Computed values

When NbTa$_{2}$HfC$_{4}$ (#123) is calculated with SevenNet-l3i5 (machine-learned potential), the ΔE$_{f}$ is -0.71 eV atom⁻¹.
When Hf$_{2}$CGe (#160) is calculated with MACE-MPA-0 (machine-learned potential), the frequency of the lowest Γ-point optical mode (negative values denote imaginary frequencies) is 88.67 cm^-1.
When In$_{2}$AsN (#123) is calculated with rev-vdW-DF2 (remark: doubtful: the cell and its end members may not have kept one structure), the enthalpy of mixing ΔH$_{mix}$ from the Fm-3m end members InN and InAs is 424.6 meV per atom.
We ran vdW-DF2 on MgZr2C (R3m) (on the lattice of MgTi2C) and found that its near-Fermi-level density of states (DOS, window half-width ≈ 0.2 eV) is 0.740 states/eV per atom and its mean magnitude of the group velocity on the Fermi surface is 2.800 10⁵ m/s.
We ran HSE06 on SnGe$_{4}$SSe$_{4}$ (#160) and found that its conduction-band effective mass is 0.25 m₀.
When Zn3SnS4 (P4/mmm) is calculated with HISS, the calculated E$_{g}$ is 0.00 eV.
We ran r2SCAN on GePtO$_{4}$ (#109) (remark: without LO-TO splitting) and found that its ω$_{max}$(Γ) is 841 cm^-1.
When NbKSe$_{3}$ (#148) is calculated with LDA (remark: doubtful: it includes the strain energy of another functional's geometry), the ΔE$_{f}$ is -0.85 eV atom⁻¹.
We ran LDA on ZnPt$_{2}$Y$_{3}$ (#123) and found that its near-Fermi-level density of states (DOS, window half-width ≈ 0.2 eV) is 0.617 states/eV per atom.
When 1T-NbTe$_{2}$ (#164) is calculated with HSE06+D3(BJ), the cell volume per atom is 23.9 Å^3/atom. In experiments on NbTe2 (C2/m), the volume is 26.20 Å³/atom (diffraction).
When La2AgGa3 (P3m1) (at 1.5 GPa) is calculated with PBEsol, the frequency of the lowest Γ-point optical mode (negative values denote imaginary frequencies) is 88.70 cm^-1.
We ran rVV10 on PtZr$_{2}$S$_{4}$Se$_{2}$ (#156) and found that its stiffness matrix element C33 is 41.35 GPa, its stiffness matrix element C44 is 12.60 GPa and its VRH Poisson's ratio is 0.242.